{"compound": "Pb5S2SeTe2", "space_group": "I4mm", "system": "under 4 GPa", "method": "GW (G₀W₀@HSE06)", "computed band gap [eV]": 0.43}
{"compound": "InTaO4", "space_group": "Cmcm", "method": "AM05", "computed band gap [eV]": 3.14}
{"compound": "Sc6WO12", "space_group": "R-3", "system": "+2% uniaxial strain along [1-100], other dimensions held", "method": "hybrid DFT (HSE06)", "computed band gap [eV]": 4.71}
{"compound": "ZnSiO3", "space_group": "Ibam", "system": "ε_[001] = -2%, uniaxial", "method": "mBJ", "computed band gap [eV]": 6.09}
{"compound": "SrAg2Se2", "space_group": "C2/c", "system": "at the lattice parameters of SrAg2Te2", "method": "B1WC", "computed band gap [eV]": 1.21}
{"compound": "C4O2S4", "space_group": "P21/c", "system": "under 0.5 GPa", "method": "DFT-LDA", "computed band gap [eV]": 2.40}
{"compound": "InAlAs2", "space_group": "P3m1", "system": "-3% (11-20) biaxial strain, out-of-plane dimension fixed", "method": "hybrid DFT (HSE06)", "computed band gap [eV]": 1.68}
{"compound": "Cr3W", "space_group": "Immm", "method": "DFT (r2SCAN)", "computed band gap [eV]": 0.00}
{"compound": "ZnPb4Se4Te", "space_group": "I4mm", "method": "SCAN", "computed band gap [eV]": 0.42}
{"compound": "Th2FeSnN2As2", "space_group": "P-4m2", "method": "DFT (PBEsol)", "computed band gap [eV]": 0.00}
{"compound": "Ti2NbMn3", "space_group": "P4/mmm", "system": "-1.5% uniaxial strain along [001]", "method": "DFT (r2SCAN)", "computed band gap [eV]": 0.00}
{"compound": "FeAlSn", "space_group": "I4mm", "system": "+2.25% (001) biaxial strain, out-of-plane dimension fixed", "method": "PBEsol+DMFT", "computed band gap [eV]": 0.00}
{"compound": "C6H6INO", "space_group": "P21", "system": "under 1 GPa", "method": "r2SCAN+rVV10+SOC", "computed band gap [eV]": 3.34}
{"compound": "AlIn5As6", "space_group": "P31m", "system": "at the lattice parameters of AlIn5Sb6", "method": "B1WC", "remark": "doubtful: the run may have ended in a false, metastable or unconverged electronic or spin state", "computed band gap [eV]": 0.35}
{"compound": "Ta2O5", "space_group": "C2/m", "system": "under uniaxial strain of +2.4% in the [001] direction, other dimensions fixed", "observed": "Ta2O5 (phase not stated): band gap = 4.0 eV (n-type)", "method": "DFT (PBEsol)", "computed band gap [eV]": 3.15}
{"compound": "Si4Ge3Sn", "space_group": "Pmm2", "system": "(010)-plane biaxial strain: +1.5%", "method": "GFN1-xTB (tight binding)", "remark": "doubtful: the gap is so narrow that the bands may be crossed or inverted", "computed band gap [eV]": 0.07}
{"compound": "In2Al4N3P3", "space_group": "P3m1", "method": "DFT (PBEsol)", "computed band gap [eV]": 0.00}
{"compound": "AgZn2InSe4", "space_group": "Pm", "method": "vdW-DF-C09", "computed band gap [eV]": 0.00}
{"compound": "Cu4Zn2SiGeS8", "space_group": "C2", "method": "hybrid DFT (HSE06)", "computed band gap [eV]": 2.33}
{"compound": "Nb2BiS6", "space_group": "C2/m", "system": "(001)-plane biaxial strain: -1.5%", "method": "PBEsol+DMFT", "computed band gap [eV]": 0.00}
{"compound": "MoSnS2Se2", "space_group": "R3m", "system": "under 3 GPa", "method": "r2SCAN+D3(BJ)", "computed band gap [eV]": 0.00}
{"compound": "Na6CdSn2", "space_group": "C2/m", "system": "under 2 GPa", "method": "PBEsol+SOC", "computed band gap [eV]": 0.00}
{"compound": "Na2AgTlF6", "space_group": "R3", "method": "TPSS", "computed band gap [eV]": 1.33}
{"compound": "Ga2Se3", "space_group": "Pnma", "observed": "Ga2Se3 (phase not stated): band gap = 1.98 eV", "method": "PBE0-1/3", "computed band gap [eV]": 3.40}
{"compound": "TiSe2", "space_group": "R-3m", "system": "under 8 GPa", "observed": "TiSe2 (P-3m1) at ambient pressure: band gap = 0.07 eV", "method": "HSE06+D3(BJ)", "computed band gap [eV]": 0.00}
{"compound": "K2NiF4-type Rb2ZnF4", "space_group": "I4/mmm", "method": "evGW0@r2SCAN", "computed band gap [eV]": 8.92}
{"compound": "In2Ga3Al2N7", "space_group": "R3m", "method": "hybrid DFT (HSE06)", "computed band gap [eV]": 1.75}
{"compound": "Y3AgCd2", "space_group": "P-3m1", "method": "HSEsol", "computed band gap [eV]": 0.00}
{"compound": "C7H6N4O", "space_group": "P-1", "method": "rev-vdW-DF2", "computed band gap [eV]": 2.17}
{"compound": "TiMoCN", "space_group": "R3m", "method": "WC", "computed band gap [eV]": 0.00}
{"compound": "Nb2Cu5Al", "space_group": "Pmmm", "system": "at the lattice parameters of Nb2Ru5Al", "method": "DFT (r2SCAN)", "computed band gap [eV]": 0.00}
{"compound": "Na2FeRuO6", "space_group": "R-3", "method": "r2SCAN+SOC", "computed band gap [eV]": 0.00}